| formula | space group | case | method | remark | volume [A^3/atom] | experiment |
|---|---|---|---|---|---|---|
| beta-Cu2HgI4 | I-42m | - | DFT (r2SCAN) | - | 33 | volume 32.45 Å³/atom (diffraction) |
| Mo3Fe3Ge2 | Pmmm | [100] axis strained uniaxially by -1.5% | DFT (PBE) | - | 14 | - |
| CsGaOSe | Pmm2 | - | MACE-MPA-0 (machine-learned potential) | - | 26 | - |
| In6Ga2Te7S | Amm2 | - | PET-OMat-S (machine-learned potential) | - | 32 | - |
| ordered In0.25Ga0.5Al0.25Sb | Pmm2 | biaxially strained by -2.4% in the (001) plane | PET-OMAD-S (machine-learned potential) | - | 29 | - |
| GaBNAs | P-6m2 | at p = 0.5 GPa | PBEsol+D3(BJ) | doubtful: it relaxed to a cell whose proportions differ from the given one's by over 8% | 16 | - |
| ZrPtSe4 | C2/m | - | rev-vdW-DF2 | - | 23 | - |
| rock salt magnesium sulfide | Fm-3m | - | DFT (PBEsol) | - | 17 | volume 17.61 Å³/atom (diffraction) |
| Sn3SiO8 | R-3 | - | DFT (PBEsol) | - | 10 | - |
| Ca2SnZrO6 | Fm-3m | - | PET-MAD-S 1.6+D3(BJ) (machine-learned potential) | - | 13 | - |
| LaGa2 | P6/mmm | - | PET-MAD-S 1.6 (machine-learned potential) | - | 24 | volume 23.71 Å³/atom (diffraction) |
| KLaTiNbO6 | F-43m | +0.8% uniaxial strain along [111] | PET-MAD-S 1.6 (machine-learned potential) | - | 13 | - |
| ScGa2In3N6 | C2/m | [001] axis strained uniaxially by +3% | DFT (r2SCAN) | - | 12 | - |
| CsYMn2O6 | P-6m2 | - | SevenNet-l3i5 (machine-learned potential) | - | 14 | - |
| Ge5Si9 | R3m | biaxially strained by -0.5% in the (10-10) plane | PET-MAD-S 1.6 (machine-learned potential) | - | 21 | - |
| CaYGaO4 | I4mm | - | DFT (PBE) | - | 12 | - |
| Mg2Co3Cu3C2 | P-4m2 | - | MACE-MPA-0 (machine-learned potential) | - | 11 | - |
| MoCrO6 | Amm2 | - | DFT (PBEsol) | - | 14 | - |
| ferroelectric lithium niobate | R3c | initial space group R3c | MACE-MPA-0 (machine-learned potential) | - | 11 | volume 10.62 Å³/atom (300 K, diffraction) |
| CuPt-ordered In0.5Ga0.5As | R3m | biaxially strained by +3.6% in the (0001) plane | PET-OMat-S (machine-learned potential) | - | 28 | - |
| TaNbVN3 | P-6m2 | ordered P-6m2 structure with 0% unlike-atom pairs | DFT-LDA | - | 10 | - |
| ordered Mg0.2Zn0.8S0.8Se0.2 | R3m | [1-100] axis strained uniaxially by +0.75% | DFT (PBEsol) | - | 21 | - |
| In4GaSb5 | Cm | -1.2% biaxial strain in the (001) plane | DFT (PBE) | - | 35 | - |
| cubic lithium bismuthide | - | - | DFT (PBEsol) | - | 18 | - |